## TiOsP (P-62m, hexagonal)
HSEsol results
density of states within about 0.2 eV of the Fermi level: 0.502 states/eV per atom

## CaMnTe2O8 (C2/m)
DFT-PBEsol results
shear modulus (Hill average): 36.65 GPa
Young's modulus (Hill average): 93.07 GPa
largest spin moment on one atom: 2.451 μB
Poisson's ratio (Hill average): 0.270
longitudinal speed of sound in a polycrystal: 4.962 km/s
transverse speed of sound in a polycrystal: 2.786 km/s

## NaMnCl3 (R-3), -1.5% biaxial strain in the (11-20) plane
DFT (LDA) results
largest spin moment on one atom: 4.598 μB

## MgMoN2 (P6_3/mmc, hexagonal), uniaxially strained by +2% along [0001]
AM05 results
volume: 9.7 Å³/atom
observed: unstrained MgMoN2 (P63/mmc): volume = 9.68 Å³/atom (298 K, diffraction)

## Re3Si4 (I4/mmm, tetragonal)
SG4 results
theoretical band gap: 0.00 eV

## SnGe3S8 (P-4, tetragonal)
DFT (LDA) results
remark: doubtful: it includes the strain energy of another functional's geometry
energy of formation: -0.40 eV/atom

## β1-Cu3Al (Fm-3m), +1% biaxial strain in the (111) plane
PET-OMat-S (machine-learned potential) results
lowest optical phonon at the zone centre (negative if imaginary): 145.6 cm⁻¹

## La6As2PSb3 (C2/m, monoclinic)
DFT-HSE06 results
density of states within about 0.4 eV of the Fermi level: 0.095 states/eV per atom

## Ti3Pd5 (P4/mmm, tetragonal)
MACE-MPA-0 (machine-learned potential) results
lowest optical phonon at the zone centre (negative if imaginary): 61.81 cm⁻¹

## AlB2N3 (Imm2, orthorhombic), -1% biaxial strain parallel to (010)
DFT-HSE06 results
theoretical band gap: 4.47 eV

## β-PbO (Pbcm)
DFT (LDA) results
volume: 18.1 Å³/atom
observed: volume = 19.22 Å³/atom (diffraction)

## Pt5In (P-62m), -0.8% biaxial strain in the (0001) plane
PET-OMat-S (machine-learned potential) results
energy relative to the unstrained cell: 1.757 meV/atom
mean in-plane stress, positive in tension: -2.195 GPa

## MgLuNO (P4/mmm, tetragonal)
DFT-PBEsol results
hole mass (harmonic mean over directions): 0.234 m_e
shear modulus (Hill average): 130.3 GPa
Young's modulus (Hill average): 310.1 GPa
elastic constant C11: 325.1 GPa
elastic constant C12: 65.33 GPa

## Al2Cu3Ge (R-3m, rhombohedral)
SG4 results
energy of formation: -0.03 eV/atom

## W3Se4Te2 (P-3m1, trigonal)
r2SCAN+rVV10 results
remark: without LO-TO splitting
top optical phonon: 269 cm-1

## ZrW2C (P6_3/mmc, hexagonal)
DFT-HSE06 results
remark: without LO-TO splitting
top optical phonon: 680 cm-1